crystal; space group; system; theory; remark; result; experiment
BaCu3Si; R3m; -; DFT (r2SCAN); -; "crystallographic density D_x 6.072 g/cm³; average nearest-neighbor distance 2.536 angstrom; length of lattice vector a 6.331 angstrom; c lattice constant 8.416 angstrom; average of the 4 shortest interatomic distances from the Cu site 2.446 angstrom"; -
CsRbAu2Cl2F4; Cm, No. 8; -; HSEsol+SOC; -; calculated smallest direct gap 2.994 eV; -
V2Se3Te; P-6m2; -; SCAN+rVV10; -; E_form -0.7 eV per atom; -
Cu2As; Fm-3m, No. 225; -; SCAN; -; volume per atom 15 Å³/atom; Cu2As (P4/nmm): volume = 14.21 Å³/atom (diffraction)
CaNiF6; R-3, No. 148; +4.5% uniaxial strain along [1-100]; DFT (r2SCAN); -; volume per atom 13 Å³/atom; -
MgSi2; R-3m; -; hybrid DFT (HSE06); -; "DOS within ~0.2 eV of E_F 0.222 states/eV per atom; average electron speed at the Fermi level 8.598 10⁵ m/s"; -
SrHfO3; R-3, No. 148; -1% biaxial strain in the (0001) plane; DFT (r2SCAN); -; calculated smallest direct gap 5.381 eV; SrHfO3 (Pnma): band gap = 6.1 eV (film, spectroscopic ellipsometry)
Ta4Pd3Pt3; Cmmm, No. 65; -; DFT (PBEsol); -; "DOS within ~0.4 eV of E_F 0.657 states/eV per atom; G_H 95.07 GPa; Young's modulus E in the Hill approximation 251.7 GPa; ω_max(Γ) of the simulation cell 202.6 1/cm; Ta2Pd3–Ta2Pt3 mixing energy (I4/mmm endmembers as reference) -8.762 meV/atom; Poisson's ratio (Voigt–Reuss–Hill average) 0.324"; -
CsK2F3; P-3m1; -; DFT (PBEsol); -; volume per atom 21 Å³/atom; -
SnNb3C2Ge2; Pmm2, No. 25; -; SOGGA; -; volume per atom 18 Å³/atom; -
MgHf2O5; Cmcm, No. 63; -; rSCAN; -; calculated band gap 5.4 eV; -
Hf3Ru2Pt; P4/mmm; -; SOGGA; -; volume per atom 17 Å³/atom; -
TaCr2Mn; F-43m, No. 216; -; N12; -; "DOS within ~0.2 eV of E_F 0.710 states/eV per atom; average electron speed at the Fermi level 2.206 10⁵ m/s"; -
In2GaN2As; P3m1; -; DFT (PBEsol); -; bulk modulus B_0 99 GPa; -
Cu2La2Sb2N; I4/mmm, No. 139; -; r2SCAN+D3(BJ); -; DOS within ~0.2 eV of E_F 0.645 states/eV per atom; -
Mg3Zn3S2Te4; P1; -; PET-OMat-S+D3(BJ) (machine-learned potential); -; E_form -0.7 eV per atom; -
V3WSi2C2; P3m1; on the lattice of V3WAl2C2; DFT (r2SCAN); -; DOS within ~0.2 eV of E_F 0.798 states/eV per atom; -
MgGeN2; I-42d, No. 122; -; PET-OMat-S (machine-learned potential); -; "C44 131.6 GPa; Poisson's ratio (Voigt–Reuss–Hill average) 0.264; longitudinal sound velocity v_l (polycrystalline) 7.643 km s⁻¹; transverse elastic wave velocity in the polycrystal 4.331 km s⁻¹; Debye temperature (elastic) 624.9 K"; -
RuCoAl; Cmcm, No. 63; +0.8% biaxial strain in the (001) plane; HSE12; -; magnetic moment 1.0 μ_B/atom; -
Sr4O3; P-43m, No. 215; -; DFT (r2SCAN); -; "lowest zone-centre optic mode frequency (negative when imaginary) 106.2 1/cm; lattice thermal conductivity at room temperature, averaged over x, y and z 10.59 W m-1 K-1; isotopically pure lattice thermal conductivity κ_pure at room temperature, averaged over x, y and z 10.66 W m-1 K-1"; -
Cr2Mn; Cmcm, No. 63; -0.8% biaxial strain in the (010) plane; DFT (PBEsol); without LO-TO splitting; highest Γ-point phonon frequency 339 1/cm; -
ordered K0.6Li0.4I; Imm2, No. 44; -; DFT (r2SCAN); -; E_form -1.7 eV per atom; -
Rb2PdS2; Immm; +1% uniaxial strain along [100]; PBEsol+DMFT; -; "largest long-lived d-shell local moment in the paramagnetic state 0.008 μB; largest instantaneous d-shell moment m_inst 0.789 μB"; -
AgLaPtAu; R3m, No. 160; -; vdW-DF-C09; -; "DOS within ~0.2 eV of E_F 0.350 states/eV per atom; average electron speed at the Fermi level 6.210 10⁵ m/s"; -